Calculated properties

TiAl in P-6m2 (-3% biaxial strain in the (0001) plane, other dimensions held) was studied in DFT-PBEsol (remark: doubtful), where its strain energy E_s equals 25.24 meV/atom.

NbVC₂ in P4/mmm was studied in RPBE, where its density of states N(E) averaged over approximately E_F ± 0.2 eV equals 0.536 states/eV per atom, its avg. Fermi velocity v_F equals 4.909 10⁵ m/s, its shear modulus (VRH average) equals 198.2 GPa, its modulus of elasticity (Hill average) equals 482.5 GPa, its stiffness matrix element C11 equals 542.5 GPa and its stiffness matrix element C12 equals 196.5 GPa.

Within RPBE, TaPbGe₂ in Pmm2 is found to have an avg. Fermi velocity v_F of 3.395 10⁵ m/s.

vacancy-ordered double perovskite Cs₂TeCl₆ in Fm3̄m (at a pressure of 3 GPa) was studied in DFT-r2SCAN, where its V/N equals 28.2 Å³/atom. Experiment gives Cs2TeCl6 (Fm-3m) at ambient pressure a volume of 31.69 Å³/atom (diffraction).

NiCo₆Fe₂Si₃ in I4/mmm was studied in DFT-r2SCAN, where its net magnetization equals 1.21 Bohr magnetons per atom.

Ti12In2TlSn in P-6m2 (+2.25% uniaxial strain along [0001], other dimensions held) was studied in r²SCAN+SOC (remark: doubtful: it includes the strain energy of another functional's geometry), where its strain energy E_s equals -1.246 meV/atom.

RuSnBa₂O₆ in Fm3̄m was studied in DFT-PBE, where its density of states N(E) averaged over approximately E_F ± 0.2 eV equals 0.482 states/eV per atom and its largest atomic spin magnetic moment equals 1.472 μ_B.

GeGa₂Te₄ in I4̄m2 was studied in WC, where its density of states N(E) averaged over approximately E_F ± 0.2 eV equals 0.576 states/eV per atom.

Ru₂YP₂ in I4/mmm (uniaxially strained by +2% along [001], zero transverse strain) was studied in DFT-PBEsol, where its density of states N(E) averaged over approximately E_F ± 0.2 eV equals 0.374 states/eV per atom, its strain energy E_s equals 4.474 meV/atom and its σ (uniaxial, tension positive) equals 4.746 GPa.

Within DFT-PBE, Ba₂AsTaO₆ in P4/mmm (using the Ba₂SbTaO₆ cell parameters) is found to have a density of states N(E) averaged over approximately E_F ± 0.2 eV of 0.046 states/eV per atom.

SiO₂ in P6₂22 was studied in PET-OMAD-S (machine-learned potential), where its total-energy difference E − E_P212121 equals 9.51 meV/atom.

HfZrN2 in P-6m2 (+3% biaxial strain in the (0001) plane) was studied in DFT-r2SCAN, where its density of states N(E) averaged over approximately E_F ± 0.4 eV equals 0.225 states/eV per atom.

Within DFT-PBEsol, SnHfO₄ in Cmmm (remark: without LO-TO splitting) is found to have an ω_max(Γ) of 762 1/cm.

Si₃C₂Ge in Cmc2₁ was studied in PET-MAD-S 1.6 (machine-learned potential), where its lowest zone-centre optic mode frequency (negative when imaginary) equals 99.11 1/cm.

FeCo3 in Pm-3m was studied in MEAM (force field), where its shear modulus (VRH average) equals 84.07 GPa, its modulus of elasticity (Hill average) equals 222.8 GPa, its stiffness matrix element C11 equals 278.1 GPa, its stiffness matrix element C12 equals 179.5 GPa, its stiffness matrix element C44 equals 120.1 GPa and its ν (Hill average) equals 0.325.

Within DFT-PBEsol, a sheet of YTe₂I₂ is found to have a computed VBM–CBM gap of 1.02 eV.

Within DFT-PBEsol, SnZnAg₂Te₄ in Aem2 is found to have a density of states N(E) averaged over approximately E_F ± 0.4 eV of 0.263 states/eV per atom and a configurational energy (I4̄ ordering taken as zero) of 49.87 meV/atom.

bct In was studied in PW91, where its density of states N(E) averaged over approximately E_F ± 0.2 eV equals 0.464 states/eV per atom and its avg. Fermi velocity v_F equals 14.24 10⁵ m/s.

Al₃YB₂N₆ in P3m1 was studied in PET-OMat-S (machine-learned potential), where its V/N equals 10.2 Å³/atom.

Within DFT (LDA), MgBi2TiO6 in R3 (+1.6% biaxial strain in the (0001) plane, other dimensions held) is found to have an electron band mass of 0.97 m0.

Within GFN1-xTB (tight binding), 2H-WSe2 in P63/mmc (remark: without LO-TO splitting) is found to have an ω_max(Γ) of 311 1/cm. In the lab, it shows a highest zone-centre phonon of 310 cm⁻¹ (resonant Raman scattering).

H₂CdSiO₄ in Pm was studied in DFT-PBEsol, where its V/N equals 8.2 Å³/atom.

GaAg₄Fe₂Si in R3̄m was studied in DFT-PBEsol (remark: doubtful: it includes the strain energy of another functional's geometry), where its heat of formation equals 0.35 eV per atom.

Within PBE+D3(BJ), Sn₄Se₅S₃ in Cm (+1.5% [001] uniaxial strain) (remark: without LO-TO splitting) is found to have an ω_max(Γ) of 296 1/cm.